{"compound": "AuBiSe2", "space_group": "P3m1", "system": "with the lattice vectors of AuBiS2", "method": "PBE+D3(BJ)", "calculated band gap [eV]": 0.00}
{"compound": "BaFe2S3", "space_group": "Cmcm", "system": "with the lattice vectors of BaFe2Se3", "measured": "unstrained BaFe2S3 (Cmcm): band gap = 0.16 eV (Arrhenius fit of resistivity)", "method": "AM05", "calculated band gap [eV]": 0.00}
{"compound": "FeCo2Ni4Au", "space_group": "Pmm2", "system": "+2% isotropic strain within the (100) plane", "method": "r2SCAN meta-GGA", "calculated band gap [eV]": 0.00}
{"compound": "FeNiB2", "space_group": "Amm2", "system": "-1.5% isotropic strain within the (001) plane", "method": "GGA-PBE", "calculated band gap [eV]": 0.00}
{"compound": "WMo5N6", "space_group": "C2/m", "system": "+3% uniaxial strain along [001]", "method": "r2SCAN meta-GGA", "calculated band gap [eV]": 0.00}
{"compound": "Cd3Zn3S5Se", "space_group": "P3m1", "system": "uniaxial strain ∥ [11-20]: +2%", "method": "HSE06@PBE", "calculated band gap [eV]": 2.16}
{"compound": "In2Ga3AlN6", "space_group": "Pm", "system": "-1.5% biaxial strain in the (001) plane", "method": "GGA-PBE", "calculated band gap [eV]": 0.58}
{"compound": "Sb3As", "space_group": "R-3m", "system": "+3% (0001) biaxial strain, out-of-plane dimension fixed", "method": "HSE06 hybrid DFT", "calculated band gap [eV]": 0.00}
{"compound": "rosiaite-type PbSb2O6", "system": "+0.8% isotropic strain within the (10-10) plane", "measured": "PbSb2O6 (P-31m): optical gap = 3.54 eV (taking the edge as indirect, at an unstated temperature, by diffuse reflectance, on a powder)", "method": "HSE06@PBE", "calculated band gap [eV]": 3.29}
{"compound": "ordered Ga0.25Al0.75N", "space_group": "C2/m", "measured": "Ga0.25Al0.75N (alloy, P63mc): band gap = 5.2 eV (film, doped, 295 K, photoluminescence)", "method": "HSE06@PBE", "calculated band gap [eV]": 4.01}
{"compound": "SbBN2", "space_group": "P-3m1", "method": "optB86b-vdW", "calculated band gap [eV]": 1.57}
{"compound": "MoAg", "space_group": "Cmmm", "method": "GGA-PBE", "calculated band gap [eV]": 0.00}
{"compound": "Ba2TiSnO6", "space_group": "Fm-3m", "system": "+1.6% biaxial strain in the (001) plane", "method": "PBE0", "calculated band gap [eV]": 5.12}
{"compound": "Ba3PbF8", "space_group": "Pm-3m", "method": "PBE0@PBE", "calculated band gap [eV]": 7.66}
{"compound": "ZnTiCO", "space_group": "R3m", "system": "+1.5% isotropic strain within the (10-10) plane", "method": "r2SCAN meta-GGA", "calculated band gap [eV]": 0.00}
{"compound": "TiGeO4", "space_group": "F-43m", "system": "external pressure of 1.5 GPa", "method": "BLYP", "calculated band gap [eV]": 4.11}
{"compound": "WMoO6", "space_group": "P4mm", "method": "GGA-PBE", "calculated band gap [eV]": 0.18}
{"compound": "Zn3S2Se", "space_group": "P3m1", "system": "+2.4% isotropic strain within the (11-20) plane", "method": "GW (G₀W₀@PBEsol)", "calculated band gap [eV]": 1.94}
{"compound": "zinc-blende GaP", "space_group": "F-43m", "system": "at 4 GPa", "measured": "GaP (F-43m) at ambient pressure: band gap = 2.24 eV (300 K)", "method": "GW (G₀W₀@PBE)", "calculated band gap [eV]": 2.19}
{"compound": "PtTaVS6", "system": "sheet", "method": "HSE06 hybrid DFT", "calculated band gap [eV]": 0.00}
{"compound": "ordered Mg0.5Cd0.5GeO3", "space_group": "R3", "system": "external pressure of 6 GPa", "method": "PBE0@PBE", "calculated band gap [eV]": 5.20}
{"compound": "Si3CO8", "space_group": "C2/m", "system": "external pressure of 12 GPa", "method": "optB86b-vdW", "calculated band gap [eV]": 3.04}
{"compound": "Ti3ZrO8", "space_group": "P-4m2", "method": "TPSS", "calculated band gap [eV]": 2.63}
{"compound": "HfAl", "space_group": "P4/mmm", "system": "on the lattice of TiAl", "method": "GGA-PBEsol", "calculated band gap [eV]": 0.00}
{"compound": "KNO3", "space_group": "R3m", "system": "+3% uniaxial strain along [1-100]", "method": "GGA-PBE", "calculated band gap [eV]": 2.98}
{"compound": "Sn2GeSeTe2", "space_group": "P-3m1", "system": "-0.5% isotropic strain within the (10-10) plane", "method": "DFT-LDA", "calculated band gap [eV]": 0.00}
{"compound": "BiIn2GaSe6", "space_group": "R3", "system": "applied [11-20]–[0001] shear of +1.8%", "method": "PBE+D3(BJ)", "remark": "doubtful: the k-points may have missed a band edge, or a crossing of bands", "calculated band gap [eV]": 0.66}
{"compound": "ordered Mg0.4Cd0.4Hg0.2Se", "space_group": "P3m1", "system": "+3% (11-20) biaxial strain, out-of-plane dimension fixed", "method": "BLYP+D3(BJ)", "calculated band gap [eV]": 0.23}
{"compound": "Zr3Ge3N8", "space_group": "R3", "system": "+2.4% isotropic strain within the (0001) plane", "method": "HSE06@PBE", "calculated band gap [eV]": 2.00}
{"compound": "ScIn2AlO6", "space_group": "R3", "system": "R3 order with 46% unlike pairs", "method": "PBE0", "calculated band gap [eV]": 4.95}
{"compound": "NbNiAl2", "space_group": "I-4m2", "system": "+3% isotropic strain within the (001) plane", "method": "GGA-PBE", "calculated band gap [eV]": 0.00}
{"compound": "ordered BiIn0.5Ga0.5O3", "space_group": "P-6m2", "system": "external pressure of 6 GPa", "method": "mBJ", "calculated band gap [eV]": 2.34}